DFT results

When P$_{S}$ (site 2 of 3) in SnZrS$_3$Se (space group P3m1) (1 in every 12 substituted) is calculated with r2SCAN+rVV10 (remark: doubtful), the net magnetic moment of the simulation cell (spin only) is 0.125 Bohr magnetons and the maximum local spin moment is 0.022 Bohr magnetons.

We ran DFT-LDA on Nb3Au (space group Pm-3n) and found that its V/N is 16.9 Å³/atom. In the lab, it shows a volume of 17.66 Å³/atom (diffraction).

We ran PBE+D3(BJ) on a freestanding sheet of GeCrTe$_3$ (space group R-3) (1-layer-thick film) and found that its electron affinity (EA) is 4.59 eV.

We ran GGA-PBE on a (001)-oriented α-ErLiO$_2$ surface (5.2 Å slab) and found that its avg. NN distance r$_{NN}$ is 2.167 Å, its vertical distance between the film's topmost and bottommost nuclei is 2.574 Å and its minimum atomic pair distance r$_{min}$ is 2.135 Å.